Computed values

| Crystal | Symmetry | System | Functional | Remark | Result | experimental value |
|---|---|---|---|---|---|---|
| Ca2NBr | R-3m | (11-20) surface, 3.7 Å film | PBE+D3 | doubtful: it includes the strain energy of another functional's geometry | E_surf 0.75 J/m^2 | - |
| hexagonal LiO | P6₃/mmc, #194 | neutral Va_O, 32-atom cell | r²SCAN | - | calculated largest energy gap near the Fermi level 2.923 eV; calculated E_LUMO − E_HOMO 2.923 eV | undoped LiO (P63/mmc): optical gap 3.0 eV (powder, 295 K, UV/Vis diffuse reflectance) |
| ordered W₀.₅Mo₀.₅SeS₀.₅Te₀.₅ | - | atomically thin sheet | HSE06@PBE | doubtful | valence band maximum below the vacuum level 5.72 eV | - |
| ordered AlP₀.₇₅Sb₀.₂₅ | Cm, #8 | - | GGA-PBE | - | V/N 22.9 Å³ per atom | - |
| ordered YCI₀.₅Br₀.₅ | - | Cl_Br in a sheet, 1 in 4 | DFT-LDA | doubtful | electron work function 4.58 eV | - |
| ordered Hf₀.₅Zr₀.₅O₂ | Pmmn, #59 | - | DFT-LDA | - | formation energy -3.93 eV atom⁻¹ | - |
| manganese gallium nitride (Mn₃GaN) | Pm3̄m, #221 | - | GGA-PBEsol | - | total magnetic moment per atom 0.55 μ_B/atom | - |
| ordered In₀.₈Ga₀.₂Te | C2/m, #12 | - | GGA-PBEsol | - | electronic DOS in a window of about ±0.2 eV centered on the Fermi energy 0.431 states/eV per atom | - |
| Sn3SiO8 | P2 | - | MACE-MPA-0 (machine-learned potential) | - | formation energy -1.98 eV atom⁻¹ | - |
| Sr2TiSnO6 | I4/m | - | GGA-PBEsol | - | formation energy -2.81 eV atom⁻¹ | - |
| intermetallic NaGa₃ | Fm3̄m, #225 | - | MACE-MPA-0 (machine-learned potential) | - | formation energy -0.03 eV atom⁻¹ | - |
| ruthenium molybdenum iridium silicide (RuMo₂IrSi₈) | Cmmm, #65 | - | PW91 | - | electronic DOS in a window of about ±0.4 eV centered on the Fermi energy 0.410 states/eV per atom | - |
| orthorhombic Ag₃Sn (100) surface | - | 12.2 Å film | PET-OMAD-S (machine-learned potential) | - | E_surf 0.77 J/m^2 | - |
| ordered Ge₀.₅Si₀.₅O₂ (110) surface | C222₁, #20 | 5.0 Å film | GGA-PBEsol | - | valence band maximum below the vacuum level 8.46 eV | - |
| Cd₂P₃I (001) surface | C2/c, #15 | 3.7 Å film | GGA-PBEsol | - | E_surf 0.43 J/m^2 | - |
| copper arsenide (Cu₂As) | P4/nmm, #129 | (001) face, 11.9 Å film | GGA-PBE | - | electronic DOS in a window of about ±0.2 eV centered on the Fermi energy 0.424 states/eV per atom | - |